Computed values

HSE06+D3(BJ) gives a neutral S vacancy (site 5 of 9) in TiSn4S9Se (P1) (30-atom cell) a calculated E_gap (HOMO-LUMO) of 0.148 eV.
Experimentally, PVO4 (Cmcm) has an ordered moment of 0.8 μB (for V, 2 K, neutron powder diffraction). r²SCAN+D3(BJ)-ATM gives orthorhombic PVO4 (No. 63) (remark: not the ground state) a largest local magnetic moment (spin contribution) of 1.644 Bohr magnetons.
r²SCAN predicts that Pt_{Ni} in tetragonal ZrNiGeAs (No. 129) (substitution level 1/8) has a ΔE_sub of 0.3 eV.
HSE12 gives the (100) facet of orthorhombic InNi2Te (No. 57) (film thickness 7.9 Å) a calculated electronic band gap of 0.0 eV.